With DFT (r2SCAN), we obtain for cadmium germanium phosphide chalcopyrite an atomic volume of 22 A^3/atom. Measurements on it find a volume of 22.15 Å³/atom (diffraction).

With DFT (r2SCAN), we obtain for InAlN2 [I-42d] an ion-clamped dielectric constant (r²SCAN) of 5.60.

Calculations on ZnGa2GeP4 [I-42m] with hybrid DFT (HSE06) yield a computed band-gap energy of 2.1 eV.

Calculations on the (01-12) surface of Sc3SeS2 [P-3m1] with DFT (r2SCAN) yield a specific surface energy of 0.5 J/m².